Simulation summary

LDA run on bcc lanthanum metal finished: density of electronic states g(E) within roughly 0.2 eV on either side of the Fermi level = 2.727 states/eV per atom, average electron speed at the Fermi level = 3.343 10⁵ m/s
PBE run on orthorhombic SrPd (Cmcm), lattice fixed to that of SrPb finished: density of electronic states g(E) within roughly 0.2 eV on either side of the Fermi level = 0.545 states/eV per atom, average electron speed at the Fermi level = 4.338 10⁵ m/s
r2SCAN run on orthorhombic TiTaRuCo₅ (Pmm2), +1% biaxial strain parallel to (100) finished: density of electronic states g(E) within roughly 0.2 eV on either side of the Fermi level = 0.964 states/eV per atom, E(ε) − E(0) = 2.642 meV atom⁻¹, mean in-plane stress (negative in compression) = 3.645 GPa
PBEsol run on B2 TiRu (Pm3̄m) finished: density of electronic states g(E) within roughly 0.2 eV on either side of the Fermi level = 0.257 states/eV per atom, average electron speed at the Fermi level = 7.338 10⁵ m/s, direction-averaged Drude plasma frequency = 5.007 eV, ρ × λ (directional average) = 14.28 10⁻¹⁶ Ω m²
PBEsol run on Pb2SnNbO6 (P4/mmm) finished: density of electronic states g(E) within roughly 0.2 eV on either side of the Fermi level = 0.352 states/eV per atom
r2SCAN run on orthorhombic TaNbO₄ (Cmmm) finished: density of electronic states g(E) within roughly 0.2 eV on either side of the Fermi level = 0.436 states/eV per atom
LDA run on orthorhombic Sn₂PbSi (Pmm2), -0.75% biaxial strain parallel to (001) (remark: doubtful) finished: density of electronic states g(E) within roughly 0.2 eV on either side of the Fermi level = 0.053 states/eV per atom
LAK run on rutile-type iridium(IV) oxide, -2.25% biaxial strain parallel to (001) finished: density of electronic states g(E) within roughly 0.2 eV on either side of the Fermi level = 0.451 states/eV per atom
PBE run on hexagonal Mg₆AlSn (P6̄m2), +2.25% biaxial strain parallel to (112̄0) finished: density of electronic states g(E) within roughly 0.2 eV on either side of the Fermi level = 0.392 states/eV per atom, E(ε) − E(0) = 5.038 meV atom⁻¹, mean in-plane stress (negative in compression) = 1.573 GPa
PBEsol run on monoclinic Pt₃In₃Sn₂ (Pm), lattice fixed to that of Pt₃Cd₃Sn₂ finished: density of electronic states g(E) within roughly 0.2 eV on either side of the Fermi level = 0.339 states/eV per atom
LDA run on VPtTe4 (P2/m) finished: density of electronic states g(E) within roughly 0.2 eV on either side of the Fermi level = 0.660 states/eV per atom, DOS spin polarization near EF = 47.71 %, largest local magnetic moment (spin contribution) = 1.420 Bohr magnetons
PW91 run on tetragonal MnFeO₂ (I4₁/amd) finished: density of electronic states g(E) within roughly 0.2 eV on either side of the Fermi level = 0.692 states/eV per atom, DOS spin polarization near EF = -47.99 %, largest local magnetic moment (spin contribution) = 4.088 Bohr magnetons
PBE run on monoclinic HfFe₅Sn₂Ge₂ (Cm), +3% biaxial strain parallel to (100) finished: density of electronic states g(E) within roughly 0.2 eV on either side of the Fermi level = 0.743 states/eV per atom, DOS spin polarization near EF = -30.11 %, largest local magnetic moment (spin contribution) = 2.503 Bohr magnetons, E(ε) − E(0) = 18.64 meV atom⁻¹, mean in-plane stress (negative in compression) = 5.552 GPa
PBE run on cubic titanium(II) hydride, under 3 GPa finished: density of electronic states g(E) within roughly 0.2 eV on either side of the Fermi level = 0.572 states/eV per atom, average electron speed at the Fermi level = 1.922 10⁵ m/s, direction-averaged Drude plasma frequency = 2.912 eV, ρ × λ (directional average) = 10.73 10⁻¹⁶ Ω m²
WC run on Zr2FeB2 (P4/mbm), +3.6% shear strain between [001] and [100] finished: density of electronic states g(E) within roughly 0.2 eV on either side of the Fermi level = 0.378 states/eV per atom, DOS spin polarization near EF = -0.73 %, largest local magnetic moment (spin contribution) = 0.422 Bohr magnetons
PBEsol run on β-nickel monoaluminide finished: density of electronic states g(E) within roughly 0.2 eV on either side of the Fermi level = 0.411 states/eV per atom, average electron speed at the Fermi level = 7.405 10⁵ m/s
rev-vdW-DF2 run on orthorhombic InB₃N₄ (Pmm2) finished: density of electronic states g(E) within roughly 0.2 eV on either side of the Fermi level = 0.097 states/eV per atom
PBE run on trigonal CrMnP₂ (P3̄m1) finished: density of electronic states g(E) within roughly 0.2 eV on either side of the Fermi level = 0.614 states/eV per atom, average electron speed at the Fermi level = 2.867 10⁵ m/s, DOS spin polarization near EF = -6.47 %, largest local magnetic moment (spin contribution) = 1.613 Bohr magnetons
AM05 run on rock-salt HfN (Fm-3m) finished: density of electronic states g(E) within roughly 0.2 eV on either side of the Fermi level = 0.300 states/eV per atom, average electron speed at the Fermi level = 11.07 10⁵ m/s, direction-averaged Drude plasma frequency = 9.345 eV, ρ × λ (directional average) = 6.493 10⁻¹⁶ Ω m² [expt.: HfN (Fm-3m): plasma energy 8.01 eV (film, 295 K, Drude-Lorentz fit to published optical spectra)]
PBEsol run on rhombohedral InAlPSb (R3m) finished: density of electronic states g(E) within roughly 0.2 eV on either side of the Fermi level = 0.081 states/eV per atom
PBEsol run on A15 V₃Sn (Pm3̄n) finished: density of electronic states g(E) within roughly 0.2 eV on either side of the Fermi level = 1.620 states/eV per atom
AM05 run on hexagonal HfMoN₂ (P6̄m2) (remark: doubtful: the average over energy may be far from the value at the Fermi level itself, and can even change the other way) finished: density of electronic states g(E) within roughly 0.2 eV on either side of the Fermi level = 0.635 states/eV per atom
rev-vdW-DF2 run on trigonal SiSbCl (P3m1) (remark: doubtful) finished: density of electronic states g(E) within roughly 0.2 eV on either side of the Fermi level = 0.243 states/eV per atom
PBE run on D022 MoAl₃ finished: density of electronic states g(E) within roughly 0.2 eV on either side of the Fermi level = 0.759 states/eV per atom, average electron speed at the Fermi level = 3.124 10⁵ m/s
LAK run on Re3B (Cmcm), at 15 GPa finished: density of electronic states g(E) within roughly 0.2 eV on either side of the Fermi level = 0.499 states/eV per atom
r2SCAN run on hexagonal VPbS₂ (P6₃/mmc), -3% biaxial strain parallel to (112̄0) (remark: doubtful) finished: density of electronic states g(E) within roughly 0.2 eV on either side of the Fermi level = 0.293 states/eV per atom
r2SCAN run on orthorhombic W₃Al₅ (Pmmm) finished: density of electronic states g(E) within roughly 0.2 eV on either side of the Fermi level = 0.462 states/eV per atom
revPBE run on 3C-metallic silver finished: density of electronic states g(E) within roughly 0.2 eV on either side of the Fermi level = 0.280 states/eV per atom, average electron speed at the Fermi level = 13.77 10⁵ m/s, direction-averaged Drude plasma frequency = 8.869 eV, ρ × λ (directional average) = 8.853 10⁻¹⁶ Ω m² [expt.: plasma energy 9.17 eV (Drude fit to measured dielectric function)]
LDA run on monoclinic NbWMoS₆ (Cm), +1.5% biaxial strain parallel to (010) finished: density of electronic states g(E) within roughly 0.2 eV on either side of the Fermi level = 0.317 states/eV per atom
r2SCAN run on hexagonal BaVS3 (P63/mmc) finished: density of electronic states g(E) within roughly 0.2 eV on either side of the Fermi level = 0.450 states/eV per atom, DOS spin polarization near EF = 91.27 %, largest local magnetic moment (spin contribution) = 1.245 Bohr magnetons
revTPSS run on RuTaCN (P63mc), on the lattice of RuMoCN finished: density of electronic states g(E) within roughly 0.2 eV on either side of the Fermi level = 0.650 states/eV per atom
PBE run on SbGa2BN4 (Cm), at 5 GPa finished: density of electronic states g(E) within roughly 0.2 eV on either side of the Fermi level = 0.094 states/eV per atom